Computed values

WSnS$_{4}$ in P-6m2 by PBE+D3(BJ) => D$_{calc}$ 6.108 g/cm^3, avg. NN distance r$_{NN}$ 2.500 Å, a 3.361 Å, c-axis length 11.97 Å, average distance from the W site to its 6 nearest neighbors 2.457 Å
SnZn$_{5}$ in R32 by DFT-PBE => D$_{calc}$ 6.595 g/cm^3, avg. NN distance r$_{NN}$ 2.682 Å, a 4.624 Å, c-axis length 18.18 Å, average distance from the Zn site to its 12 nearest neighbors 3.033 Å
ZnPbSSe in P3m1, uniaxial strain ε = -1.5% along [0001] by HSE06@PBE => calculated E$_{g}$ 0.7 eV
Al4Zr2C5 in R-3m, -0.75% biaxial strain in the (0001) plane by PET-MAD-S 1.6 (machine-learned potential) => volume per atom 12 Å³/atom [experiment: unstrained Al4Zr2C5 (R3m): volume = 11.86 Å³/atom (diffraction)]
SnCd$_{4}$S$_{3}$Te$_{2}$ in I4mm by DFT (LDA) (remark: doubtful: it includes the strain energy of another functional's geometry) => formation energy -0.4 eV atom⁻¹
Sr2BiNbO6 in I4/m by DFT-PBEsol => a 5.840 Å, c-axis length 8.547 Å, D$_{calc}$ 6.530 g/cm^3, avg. NN distance r$_{NN}$ 2.135 Å
Ti$_{3}$NbO$_{8}$ in C2/m by SCAN (remark: doubtful: the average over energy may be far from the value at the Fermi level itself, and can even change the other way) => N(E) within ~0.4 eV of E$_{F}$ 0.353 states/eV per atom
Al$_{2}$TaTi in C2/m, uniaxial strain ε = +1.5% along [010] by r²SCAN+SOC => N(E) within ~0.4 eV of E$_{F}$ 0.573 states/eV per atom
zirconium silicon selenide in P4/nmm by DFT (LDA) (remark: doubtful) => G$_{VRH}$ 89.97 GPa, aggregate Young's modulus Y (VRH) 219.2 GPa, c$_{11}$ 255.6 GPa, c$_{12}$ 75.03 GPa, c$_{13}$ 82.38 GPa, c$_{33}$ 185.5 GPa
Nb$_{2}$S$_{5}$ in I4/mmm, pressurized to 7.5 GPa by DFT-r2SCAN => N(E) within ~0.2 eV of E$_{F}$ 0.347 states/eV per atom
Ga$_{5}$Ba in P6/mmm by DFT-PBEsol => D$_{calc}$ 6.125 g/cm^3, avg. NN distance r$_{NN}$ 2.841 Å, a 4.585 Å, c-axis length 7.235 Å, mean first-shell distance at the Ga site 2.857 Å
cubic Li3Bi in Fm-3m, -0.75% uniaxial strain along [111] by DFT-PBEsol => a 6.629 Å, D$_{calc}$ 5.240 g/cm^3, avg. NN distance r$_{NN}$ 2.855 Å, smallest first-neighbour distance of lithium 2.855 Å, maximum first-shell bond length around lithium 2.875 Å, average lateral strain 0.007 % [experiment: unstrained Li3Bi (Fe3Si type, Fm-3m): a = 6.722 Å; unstrained Li3Bi (cubic, Fm-3m): density = 5.03 g/cm³ (X-ray)]
ordered In$_{0.5}$Ga$_{0.5}$S$_{0.5}$Se$_{0.5}$, 2D form, +3% in-plane biaxial strain by PBE+D3(BJ) => E(ε) − E(0) 12.64 meV/atom, avg. in-plane σ$_{2D}$ (tension > 0) 2.095 N/m
Co$_{3}$Ta in R-3m, uniaxial strain ε = +3% along [0001] by DFT-PBE => a 5.121 Å, c-axis length 19.30 Å, D$_{calc}$ 12.20 g/cm^3, avg. NN distance r$_{NN}$ 2.496 Å, smallest first-neighbour distance of cobalt 2.430 Å, maximum first-shell bond length around cobalt 2.691 Å [experiment: unstrained Co3Ta (α, Cu3Au type, Pm-3m): density = 12.25 g/cm³ (X-ray density, metastable phase, X-ray diffraction); unstrained Co3Ta (R-3m): a = 5.186, c = 18.87 Å (diffraction)]
Ti$_{2}$WHfO$_{8}$ in Pm, uniaxial strain ε = -4.5% along [100] by DFT-r2SCAN => volume per atom 11 Å³/atom
In$_{6}$SbAs$_{2}$P$_{3}$ in P31m, (0001)-plane biaxial strain: +1% by GFN1-xTB (tight binding) => volume per atom 28 Å³/atom
HfMg$_{2}$GeO$_{6}$ in R3 by HSEsol => calculated minimum direct band gap 6.113 eV
wurtzite AlN in P63mc by MS2 => volume per atom 10 Å³/atom [experiment: volume = 10.43 Å³/atom (diffraction)]
Ge5Si3 in P3m1, -0.8% uniaxial strain along [11-20] by GFN1-xTB (tight binding) (remark: doubtful: the gap is so narrow that the bands may be crossed or inverted) => calculated E$_{g}$ 0.1 eV
Zr$_{2}$W$_{3}$Hf$_{3}$C$_{4}$ in P3m1 by DFT-PBEsol => a 3.143 Å, c-axis length 20.36 Å, D$_{calc}$ 12.56 g/cm^3, avg. NN distance r$_{NN}$ 2.338 Å, smallest first-neighbour distance of hafnium 2.200 Å, maximum first-shell bond length around hafnium 2.252 Å
In6Se5S, sheet, -2% uniaxial strain along a shortest lattice vector by DFT-PBEsol => conduction-band effective mass 0.19 m_e
ordered Sc$_{0.6}$Al$_{0.4}$N in R-3m, (0001)-plane biaxial strain: -1.5% by PET-OMat-S (machine-learned potential) => E(ε) − E(0) 7.605 meV/atom, mean in-plane stress σ$_{∥}$ (positive = tensile) -8.123 GPa
ordered Zn$_{0.5}$Cd$_{0.5}$Se$_{0.5}$Te$_{0.5}$ in Pmm2, uniaxial strain ε = +1% along [010] by PBE+D4 => volume per atom 29 Å³/atom
ordered AlAs$_{0.75}$Sb$_{0.25}$ in R3m, (0001)-plane biaxial strain: +2% by PBE+D3(BJ) => E(ε) − E(0) 8.497 meV/atom, mean in-plane stress σ$_{∥}$ (positive = tensile) 2.728 GPa